ZrTe3O8 (Ia-3) was studied in r2SCAN0, where its cell volume per atom equals 15.2 Å³/atom. As measured, it has a volume of 15.06 Å³/atom (293 K, diffraction).
CeSi (Pnma) was studied in r2SCAN+D4, where its spin magnetic moment of Ce equals 1.04 Bohr magnetons.
otavite (CdCO3) (R-3c) was studied in r2SCANh, where its cell volume per atom equals 11.4 Å³/atom. Experimentally, it has a volume of 11.39 Å³/atom (diffraction).
Within BEEF-vdW, ulexite (NaCaB5O6(OH)6·5H2O) is found to have an isotropic shear modulus of 12.7 GPa, a polycrystalline Young's modulus E of 32.9 GPa, a polycrystalline Poisson's ratio ν of 0.291, a c11 of 59.5 GPa, a c12 of 11.1 GPa and a c13 of 11.4 GPa.